Simulation summary

When Mg<sub>3</sub>SbP in R3c is calculated with r2SCAN+rVV10, the cell volume per atom is 23 Å³/atom.
We ran r2SCAN+rVV10 on K2SiC23N(PF6)F6 in P1 and found that its cell volume per atom is 12 Å³/atom.
When MgBaNa<sub>2</sub>I<sub>6</sub> in P2<sub>1</sub> is calculated with r2SCAN meta-GGA, the mass density is 4.21 g/cm^3, the energy relative to competing phases is 31 meV/atom and the atomisation energy per atom is 2.90 eV per atom.
We ran PBEsol+DMFT at 600 K with a fixed double counting on CrNi<sub>2</sub>Se<sub>3</sub> in Pmmn (double counting: fixed, kelvin: 600) and found that its magnetic-ion PDOS normalized to the total DOS at the poorer DMFT gap edge (0 when the gap is absent or determined by a wide band) is 0.00 %.
We ran r2SCAN+rVV10 on La<sub>2</sub>GeTe<sub>4</sub> in Pbam and found that its cell volume per atom is 33 Å³/atom.
We ran r2SCAN meta-GGA on RuSr<sub>3</sub>O<sub>5</sub> in Pnnm (remark: the magnetic order is undecided) and found that its magnetic moment per atom is 0.2 μ_B/atom.
We ran r2SCAN meta-GGA on Ni<sub>3</sub>Hf<sub>2</sub>Si<sub>4</sub> in Cmce and found that its enthalpy of formation is -0.8 eV per atom.
When CON2S2 in C2/c is calculated with r2SCAN+rVV10, the enthalpy of formation is 0.0 eV per atom.
We ran r2SCAN+U on MgZnGa2O5 in P1 (no spin) and found that its mass density is 5.24 g/cm^3.
We ran r2SCAN meta-GGA on Sc<sub>2</sub>Sr<sub>2</sub>O<sub>5</sub> in C2/m and found that its calculated VBM–CBM gap is 4.1 eV.
We ran r2SCAN meta-GGA on V<sub>2</sub>Rh<sub>3</sub>O<sub>10</sub> in P4<sub>2</sub>/mnm and found that its cell volume per atom is 10 Å³/atom.
We ran r2SCAN meta-GGA on LiFe2Pd3Al6 in P4mm and found that its enthalpy of formation is -0.6 eV per atom.
When HfCu<sub>6</sub>O<sub>8</sub> in Fm-3m is calculated with r2SCAN+U, the largest atomic magnetic moment is 0.62 μB, the saturation magnetisation μ_0M_s is 0.00 T and the ferromagnetic stabilization energy relative to the lowest competing magnetic order is -52 meV per magnetic atom.
When the (0 0 1) facet of MoCs<sub>8</sub>As<sub>14</sub>O<sub>4</sub> in C2 is calculated with r2SCAN+rVV10, the surface energy γ is 0.2 J/m².
When RhTlO<sub>3</sub> in Cmcm (double counting: following, bands: r2scan, kelvin: 600) is calculated with r2SCAN+DMFT at 600 K, the magnetic-ion PDOS normalized to the total DOS at the poorer DMFT gap edge (0 when the gap is absent or determined by a wide band) is 0.00 %.
When FeF<sub>3</sub> in Cmcm (start: HSE06) is calculated with DFT (HSE06), the HSE06 starting-point band gap for G0W0 is 1.99 eV.
We ran r2SCAN+rVV10 on the (100) surface of AgSbSe in P21/c and found that its surface energy γ is 0.4 J/m².
When Cr<sub>3</sub>NiO<sub>6</sub> in C2/m is calculated with r2SCAN+U, the enthalpy of formation is -2.0 eV per atom.
We ran r2SCAN+rVV10 on hexagonal GaTe in P6<sub>3</sub>/mmc and found that its mass density is 5.38 g/cm^3 and its atomisation energy per atom is 3.18 eV per atom. In experiments on GaTe (monoclinic, C2/m), the density is 5.44 g/cm³.
When HfPaRb<sub>2</sub>Te<sub>6</sub> in Fm-3m is calculated with r2SCAN+rVV10, the bulk modulus B is 46 GPa.
When RhFe<sub>2</sub>Ta in P4/mmm is calculated with r2SCAN meta-GGA, the mass density is 11.99 g/cm^3, the energy relative to competing phases is 24 meV/atom, the atomisation energy per atom is 5.93 eV per atom and the N(E<sub>F</sub>) is 0.44 per eV per atom.
We ran r2SCAN meta-GGA on Nb<sub>2</sub>Ba<sub>3</sub>O<sub>8</sub> in C2/m and found that its cell volume per atom is 17 Å³/atom. As measured, Nb2Ba3O8 (R-3m) has a volume of 17.29 Å³/atom (diffraction).
When Mg3W5Ag2 in Imma is calculated with r2SCAN meta-GGA, the mass density is 11.91 g/cm^3, the energy relative to competing phases is 71 meV/atom, the atomisation energy per atom is 5.09 eV per atom and the N(E<sub>F</sub>) is 0.34 per eV per atom.
We ran GW (G₀W₀@r2SCAN) on K<sub>8</sub>Sr<sub>2</sub>W<sub>4</sub>ReO<sub>24</sub>As in P1 (start: r²SCAN) and found that its calculated VBM–CBM gap is 5.8 eV.